[r2SCAN] TaWCo2 (P2_1/m): density of states within about 0.2 eV of the Fermi level = 0.774 states/eV per atom
[PBEsol] LiCoO2 (P6_3/mmc): formation energy = -1.55 eV per atom [experimental value: LiCoO2 (R-3m): formation enthalpy = -679.6 kJ/mol (powder, 300 K)]
[r2SCAN] PdTa2Ge2 (C2/m), fixed NiTa2Ge2 cell: mean distance to the nearest neighbour = 2.449 Å, mean distance from the Pd site to its 4 nearest neighbours = 2.365 Å
[HSEsol] Ga4AlBN4Sb2 (Cm): calculated band gap = 0.00 eV
[HSE06] ScRuIn5 (P4/mmm) (remark: without LO-TO splitting): highest zone-center phonon frequency = 216 cm⁻¹
[PBEsol] BaPbCu2Se2F2 (P4mm): formation energy = -1.55 eV per atom
[HSE06] ScAl2Ga2N5 (Imm2): calculated smallest direct gap = 3.906 eV
[r2SCAN] scheelite-type CaMoO4 (I41/a): elastic constant C33 = 133.5 GPa, elastic constant C44 = 37.70 GPa, Poisson's ratio (Hill average) = 0.291, longitudinal speed of sound in a polycrystal = 5.738 km/s, transverse speed of sound in a polycrystal = 3.113 km/s, elastic Debye temperature = 439.7 K [experimental value: C33 = 126.5 GPa (single crystal), C44 = 36.9 GPa (tetragonal 4/m, single crystal), Poisson's ratio = 0.29, longitudinal speed of sound = 5.634 km/s (293 K, Hill average from single-crystal elastic constants), transverse speed of sound = 3.066 km/s (tetragonal, single crystal, 298 K, Hill average of single-crystal constants, adiabatic, ultrasonic pulse), Debye temperature = 432.8 K (298 K, from elastic constants, Hill average from single-crystal elastic constants, ultrasonic pulse)]
[r2SCAN] Ag2NiPbO4 (P2/m) (remark: not the ground state): volume = 14.0 Å³ per atom
[MACE-MPA-0 (machine-learned potential)] W2Ir4CuNi (P4/nmm): bulk modulus = 318 GPa
[HSE06] Be3Zn2CdSe3Te3 (Cm): calculated band gap = 1.84 eV
[r2SCAN+D3(BJ)] Kr (Fm-3m), at 8 GPa: median energy of the optical transitions = 13.35 eV
[PET-MAD-S 1.6 (machine-learned potential)] MoRh4 (I4/mmm): elastic constant C44 = 143.3 GPa, Poisson's ratio (Hill average) = 0.273, longitudinal speed of sound in a polycrystal = 5.783 km/s, transverse speed of sound in a polycrystal = 3.230 km/s, elastic Debye temperature = 443.5 K
[LDA] ordered Ba0.5Ca0.5O (P4/mmm): shear modulus (Hill average) = 51.26 GPa, Young's modulus (Hill average) = 131.2 GPa, elastic constant C11 = 163.2 GPa, elastic constant C12 = 75.26 GPa, elastic constant C13 = 56.62 GPa
[r2SCAN] Ti6CSe2 (C2/m), -3.6% (001) biaxial strain: density of states within about 0.2 eV of the Fermi level = 0.589 states/eV per atom, energy relative to the unstrained cell = 30.43 meV/atom, mean in-plane stress, positive in tension = -9.661 GPa
[SevenNet-0 (machine-learned potential)] YRuPO (P4/nmm), +1% biaxial strain in the (001) plane: energy relative to the unstrained cell = 2.912 meV/atom, mean in-plane stress, positive in tension = 2.945 GPa